First-principles data

MgAg2SnSe4 [I-4, No. 82], Cd-for-Ag substitution (site 2 of 2), site fraction 1/8 by DFT-HSE06 (remark: doubtful: it includes the strain energy of another functional's geometry) → substitution energy 0.1 eV
pyrochlore-type indium pyrosilicate by DFT-PBEsol → volume 10 Å³/atom [lab value: In2Si2O7 (C2/m): volume 11.89 Å³/atom (300 K, diffraction)]
CsNa2CuS2 [I4/mmm], (100) surface, 7.4 Å film by DFT-HSE06 (remark: doubtful: the cells may differ in a second way, such as a distortion that only some of them made, so their differences needn't come from the stated change) → electron affinity 2.0 eV
Ir6Al2B, (111) film, about 9 Å thick (on the ordered crystal's own axes), with Ga for the outermost Al by DFT-HSE06 → density of states within about 0.2 eV of the Fermi level 0.531 states/eV per atom
MgCd3Se2Te2 [P3m1, No. 156], As-for-Se substitution (site 1 of 4), site fraction 1/12 by WC (remark: doubtful: it includes the strain energy of another functional's geometry) → substitution energy 1.9 eV
Zr2AuAl2 (100) surface [P4/mbm, No. 127], d_slab = 16.4 Å by r2SCAN+SOC → work function 3.8 eV
Mn3Fe5 [R-3m, No. 166] by DFT-r2SCAN (remark: not the ground state; doubtful) → density of states within about 0.2 eV of the Fermi level 1.529 states/eV per atom
BaYAg2 [P4/mmm], (110) surface, 8.0 Å film by DFT-r2SCAN → surface energy 0.7 J/m2
SnSi [P21] by DFT-PBEsol → volume 23 Å³/atom
Mg3Ru3Ga2B [P-62m], neutral Mg-on-Ru antisite, 27-atom cell, from the pure elements by MACE-MPA-0 (machine-learned potential) → formation energy 0.6 eV
karelianite (vanadium trioxide) by PBEsol+SOC → density of states within about 0.2 eV of the Fermi level 0.670 states/eV per atom, largest spin moment on one atom 1.142 μB, largest orbital moment on one atom, in size 0.019 μB [lab value: ordered moment 1.2 μB (for V)]
Ta4N5 [I4/m, No. 87] by r2SCAN+SOC → density of states within about 0.4 eV of the Fermi level 0.185 states/eV per atom
ZrRhCuIn (110) surface [F-43m, No. 216], d_slab = 4.5 Å by DFT-r2SCAN → calculated band gap 0.0 eV
Rh3Ni (111) surface [Pm-3m, No. 221], d_slab = 6.4 Å by DFT-HSE06 (remark: doubtful) → work function 4.6 eV
β-cobalt metal, substitutional Zr atom, site fraction 1/27 by DFT-r2SCAN → density of states within about 0.4 eV of the Fermi level 0.781 states/eV per atom, spin polarisation near the Fermi level -68.01 %, largest spin moment on one atom 1.914 μB
HgSe [Pmmn], (100) surface, 8.7 Å film by DFT-PBEsol → electron affinity 4.8 eV